{"formula": "NiAs-type ScTe", "xc": "MACE-MPA-0 (machine-learned potential)", "volume [Å^3/atom]": 26}
{"formula": "GaAl₂PSb₂", "sg": "#8", "xc": "DFT (LDA)", "harmonic mean of the directional hole effective masses [m_0]": 0.180}
{"formula": "WRu2Pt", "sg": "Fm-3m", "xc": "DFT-PBE", "volume [Å^3/atom]": 15}
{"formula": "SrAs₂O₆", "sg": "#162", "case": "on the lattice of SrSb2O6", "xc": "DFT-PBE", "calculated lowest direct band-gap energy E_dir [eV]": 1.632}
{"formula": "MgAg₂Cd", "sg": "#225", "xc": "DFT-PBEsol", "single-crystal elastic constant C44 [GPa]": 58.96, "Poisson's ratio (Voigt–Reuss–Hill average)": 0.369}
{"formula": "Ba3PbSe4", "sg": "Pm-3m", "xc": "DFT-PBEsol", "formation energy [eV/atom]": -1.7}
{"formula": "K4H3F", "sg": "Pm-3m", "xc": "PET-OMAD-S (machine-learned potential)", "vt (polycrystal) [km s⁻¹]": 2.570, "ΘD (elastic) [K]": 307.2}
{"formula": "full-Heusler HfNi₂Sn", "xc": "DFT (LDA)", "formation energy [eV/atom]": -0.6}
{"formula": "rock salt RbCl", "xc": "DFT-PBEsol", "remark": "without LO-TO splitting", "ω_max(Γ) [cm⁻¹]": 113, "experiment": "RbCl (Fm-3m): highest zone-centre phonon = 118 cm⁻¹ (film, far-infrared transmission)"}
{"formula": "fcc Li", "xc": "DFT-r2SCAN", "density of states N(E) averaged over approximately EF ± 0.2 eV [states/eV per atom]": 0.458, "average vF [10⁵ m/s]": 8.783, "intraband plasma frequency ωp (isotropic average) [eV]": 6.896, "orientation-averaged ρλ product [10⁻¹⁶ Ω m²]": 9.601, "experiment": "Li (Im-3m): plasma energy = 6.4 eV (Drude fit to optical data)"}
{"formula": "alpha′-Ag₃In", "case": "-1% biaxial strain in the (001) plane", "xc": "DFT-r2SCAN", "c-axis resistivity–mean free path product [10⁻¹⁶ Ω m²]": 9.441}
{"formula": "rock-salt ScSb", "sg": "Fm-3m", "xc": "DFT-PBE", "incompressibility [GPa]": 67, "experiment": "bulk modulus = 58 GPa"}